crystal & symmetry & system & theory & remark & result & measured \\
\hline
skutterudite LaRu₄Sb₁₂ & - & - & PBE0 & - & lattice constant a 9.267 Å & a = 9.278 Å (filled skutterudite) \\
chalcopyrite MgSiP₂ & - & - & DFT (PBE) & - & lattice constant a 5.752 Å; lattice constant c 10.248 Å & a = 5.718 Å (chalcopyrite, 298 K) \\
gamma-CuBr & F-43m & - & HSEsol & without LO-TO splitting & top optical phonon 143 cm⁻¹ & highest zone-centre phonon = 138 cm⁻¹ (single crystal, 80 K, Raman) \\
L12 YPd3 & Pm-3m & - & HSE06+D3 & - & lattice constant a 4.019 Å & a = 4.074 Å (AuCu3 I type (L1_2)) \\
tetragonal WSi₂ & - & - & DFT (PBE) & - & elastic constant C33 532 GPa; elastic constant C44 199 GPa; elastic constant C66 200 GPa & C33 = 552.3 GPa, C44 = 211.6 GPa, C66 = 217.5 GPa \\
Tl₄CdI₆ & P4/mnc & - & HSE06, corrected for spin-orbit coupling & - & energy of formation -0.66 eV per atom & - \\
Mn₂ZnAs₂ & P3̄m1 & - & vdW-DF2 & it relaxed far from the starting structure & lattice constant a 4.087 Å; lattice constant c 9.579 Å & a = 4.099, c = 6.572 Å (diffraction) \\
rock-salt NaCl & Fm-3m & - & vdW-DF3-opt2 & - & isotropic shear modulus 16.8 GPa; isotropic Young's modulus 41.9 GPa; isotropic Poisson's ratio 0.246; elastic constant C11 60.6 GPa; elastic constant C12 11.0 GPa; elastic constant C13 11.0 GPa & shear modulus = 14.8 GPa (isotropic-solid value), Young's modulus = 40 GPa (polycrystal, hot forged), Poisson's ratio = 0.256 (300 K, isotropic aggregate average, from elastic constants), C11 = 49 GPa (rock salt), C12 = 13 GPa (single crystal, 300 K, adiabatic, ultrasonic) \\
Na₃MoO₄Cl & P4/nmm & single point on the r2SCAN geometry & QSGW & - & calculated least direct gap 8.82 eV & - \\
RbPb2Cl5 & P21/c & - & DFT (PBE) & - & energy of formation -1.41 eV per atom & - \\
mullite-type BiMn₂O₅ & - & - & PBE0 & - & isotropic shear modulus 74.9 GPa; isotropic Young's modulus 191 GPa; isotropic Poisson's ratio 0.275; elastic constant C11 155 GPa; elastic constant C12 105 GPa; elastic constant C13 77.4 GPa & - \\
wurtzite MgTe & - & after r2SCAN+rVV10 structural relaxation & mBJ & - & calculated least direct gap 3.79 eV & band gap = 3.49 eV (β, wurtzite, direct) \\
3R-InSe & - & - & SCAN & - & calculated band gap 0.76 eV & band gap = 1.32 eV (rhombohedral, indirect) \\
HgCr₂S₄ & Fd3̄m & - & optB86b-vdW & - & calculated band gap 0.00 eV & optical gap = 1.4 eV (spinel, 298 K) \\
rhombohedral SbI3 & R-3 & on the r2SCAN+rVV10 structure & DD-RSH-CAM with spin-orbit coupling & - & calculated least direct gap 2.61 eV & band gap = 2.3 eV \\
Yb₂Ni₁₂P₇ & P6̄ & - & revPBE+D3 & - & lattice constant a 8.911 Å; lattice constant c 3.565 Å & a = 9.051, c = 3.658 Å (diffraction) \\
Zr3Al & Pm-3m & - & vdW-DF-cx & - & isotropic shear modulus 58.7 GPa; isotropic Young's modulus 149 GPa; isotropic Poisson's ratio 0.266; elastic constant C11 156 GPa; elastic constant C12 81.2 GPa; elastic constant C13 81.2 GPa & Young's modulus = 135 GPa (L1_2) \\
TlAsSe₂ & P2₁/c & - & rVV10 & - & lattice constant a 6.340 Å; lattice constant b 24.167 Å; lattice constant c 12.817 Å; cell angle β 109.78 degrees & - \\
CdP₄ & P2₁/c & - & RPBE & - & volume 21.9 Å³ per atom & volume = 20.67 Å³/atom (diffraction) \\
Dy2S3 & Pnma & - & vdW-DF3-opt2 & 4f levels left out & calculated band gap 0.63 eV & band gap = 1.77 eV (orthorhombic) \\
PtSe₂ & P3̄m1 & - & DFT (PBE) & it relaxed far from the starting structure & lattice constant a 3.751 Å; lattice constant c 6.499 Å & a = 3.72, c = 5.06 Å (CdI2 type (C6)) \\
lime (CaO) & - & - & BLYP & - & elastic constant C33 190 GPa; elastic constant C44 76.1 GPa; elastic constant C66 76.1 GPa & C44 = 81 GPa (NaCl type, single crystal, 298 K) \\
ZrSe₃ & P2₁/m & - & rev-vdW-DF2 & - & lattice constant a 5.421 Å; lattice constant b 3.750 Å; lattice constant c 9.464 Å; cell angle β 97.38 degrees & a = 5.411, b = 3.749, c = 9.44 Å (on the paper's own axes) \\
α-MoO₃ & Pnma & - & PBE0 & it relaxed far from the starting structure & volume 14.6 Å³ per atom & volume = 12.68 Å³/atom (293 K, diffraction) \\